{"formula": "monoclinic copper(II) oxide", "sg": "C2/c, No. 15", "xc": "rVV10", "remark": "without LO-TO splitting", "ω_max(Γ) [cm⁻¹]": 518, "lab value": "highest zone-centre phonon 633.5 cm⁻¹ (monoclinic tenorite, powder, in situ Raman)"}
{"formula": "hexagonal Ta4AlC3", "sg": "P6_3/mmc, No. 194", "xc": "r2SCAN+D3", "E_f [eV/atom]": -0.7}
{"formula": "cubic CoSe2", "sg": "Pa-3", "xc": "B3LYP", "Debye temperature (ΘD) [K]": 321, "lab value": "Debye temperature 345 K (calorimetric, low-temperature specific heat)"}
{"formula": "orthorhombic barium bromide", "sg": "Pnma, No. 62", "xc": "PET-MAD (a learned potential that was trained on r2SCAN), at its own relaxed structure and not DFT's", "E_f [eV/atom]": -2.6, "lab value": "formation enthalpy -757.2 kJ/mol (quoted from a thermochemical compilation)"}
{"formula": "tetragonal HfAg", "sg": "P4/nmm, No. 129", "xc": "PBE0", "E_f [eV/atom]": -0.1}
{"formula": "brucite Mg(OH)2", "sg": "P-3m1", "xc": "B3LYP", "B0 [GPa]": 35, "lab value": "bulk modulus 42 GPa (quasi-hydrostatic compression)"}
{"formula": "A15 Cr3Ga", "sg": "Pm-3n, No. 223", "xc": "r2SCAN+D3", "remark": "in its own antiferromagnetic order", "total magnetic moment per atom [Bohr magnetons per atom]": 0.0}
{"formula": "wurtz-stannite Li2CdGeS4", "xc": "r2SCAN+rVV10", "V/N [Å3/atom]": 21, "lab value": "volume 21.10 Å³/atom (296 K, diffraction)"}
{"formula": "1T-hafnium ditelluride", "xc": "DFT (LDA)", "lattice parameter a [Å]": 3.836, "length of lattice vector c [Å]": 6.510, "lab value": "a = 3.951, c = 6.659 Å (CdI2 type)"}
{"formula": "KBH4", "sg": "P42/nmc", "xc": "optB86b-vdW", "E_f [eV/atom]": -0.4, "lab value": "KBH4 (Fm-3m): formation enthalpy -227.4 kJ/mol (298 K)"}
{"formula": "zircon-type neodymium vanadate", "xc": "DFT (LDA)", "lattice parameter a [Å]": 7.264, "length of lattice vector c [Å]": 6.340, "lab value": "a = 7.33, c = 6.43 Å (diffraction)"}
{"formula": "orthorhombic nickel orthoborate", "sg": "Pnnm, No. 58", "xc": "BLYP", "high-frequency relative permittivity": 6.24}